First-principles data

1. Mg4MnTe5 (space group I-4, no. 82): r²SCAN+rVV10 site-averaged Mn spin moment (incl. induced contributions) 5 μB
2. PdSe2 (space group Pnnm, no. 58): r2SCAN V/N 21 A^3/atom [experiment: PdSe2 (Pbca): volume 21.20 Å³/atom (diffraction)]